MnCo2 (Cmcm, #63); mBEEF; calculated electronic band gap: 0.00 eV
Sc4HfAl2(10-11) (R-3m, #166), 8.2 Å slab; HISS; calculated electronic band gap: 0.00 eV
SrSn5Te6 (C2/m, #12); HSE06 hybrid DFT; calculated electronic band gap: 0.76 eV
MnRhCl6 (C2, #5); PBEsol+SOC; calculated electronic band gap: 0.00 eV
PbSnTe2 (Amm2, #38), free-standing 2D crystal, N = 3 layers; rev-vdW-DF2; calculated electronic band gap: 0.34 eV
La4InSnGe4 (P4/m); DFT (PBEsol); calculated electronic band gap: 0.00 eV
Nb2CrCo (P4/mmm, #123); HISS; calculated electronic band gap: 0.00 eV
Mg2SSe(100) (Pmmn, #59), 7.5 Å slab; HSE06@PBE; calculated electronic band gap: 2.53 eV
Ti2TaBi (P4/mmm), (110) surface, 4.9 Å film; HSE06 hybrid DFT; calculated electronic band gap: 0.00 eV
TaCo3(0001) (P6_3/mmc, #194), 8.2 Å slab; HSE03; calculated electronic band gap: 0.00 eV
Cs2MoOF5, thin (100)-oriented layer, approx. thickness: 10 Å, orientation: {110} (parent cubic basis); HSE06 hybrid DFT; calculated electronic band gap: 3.00 eV
CaO(0001) (P6_3/mmc, #194), 9.5 Å slab; DFT (PBEsol); calculated electronic band gap: 3.16 eV; vs experiment: bulk CaO (Fm-3m): band gap = 7.0 eV
AuPd2InSn2(11-20) (P-3m1, #164), 4.6 Å slab; HSE06 hybrid DFT; calculated electronic band gap: 0.00 eV
TiCu2F8 (P-3m1, #164); DFT-LDA; calculated electronic band gap: 0.00 eV
Mg3Ga (Pm-3m), (111) surface, 12.5 Å film; HSE06 hybrid DFT; calculated electronic band gap: 0.00 eV
Nb4Co3Rh (Fmm2, #42); HSE12s+SOC; calculated electronic band gap: 0.00 eV